Lattice constant a: theory against experiment

defect chalcopyrite MgGa2Se4. Measurements give 5.7 Å (defect chalcopyrite-like, tetragonal, single crystal, 300 K, single-crystal XRD). Calculations give 5.706 Å with GGA-PBEsol and 5.76 Å with r²SCAN.

YCo4B4 (P42/nmc). In the lab it is 5.028 Å (298 K). Calculations give 5.004 Å with GGA-PBE.

VTe2 (P-3m1). In the lab it is 3.689 Å (CdI2 type). Calculations give 3.752 Å with rVV10, 3.706 Å with r²SCAN+rVV10 and 3.605 Å with GGA-PBE.

Zr2NiP2 (P63/mmc). Measurements give 3.772 Å (hexagonal Zr2NiP2 type, 300 K, powder XRD). Calculations give 3.753 Å with r²SCAN and 3.775 Å with GGA-PBE.

infinite-layer SrFeO2 (P4/mmm). Measurements give 3.991 Å (diffraction) and 3.991 Å (295 K, synchrotron powder X-ray diffraction). Calculations give 3.911 Å with GGA-PBE.

Sc2MnRh5B2 (P4/mbm). Measurements give 9.342 Å (298 K) and 9.371 Å. Calculations give 9.338 Å with GGA-PBE.

cubic Laves phase PuPt2. Experiment gives 7.633 Å (diffraction) and 7.652 Å (cubic Laves phase (MgCu2 type)). Calculations give 7.6 Å with GGA-PBEsol.

schafarzikite-type NiSb2O4. Experiment gives 8.367 Å (tetragonal), 8.372 Å (schafarzikite type), 8.372 Å (diffraction) and 8.37 Å (PbPb2O4 type). Calculations give 8.499 Å with PBE+U.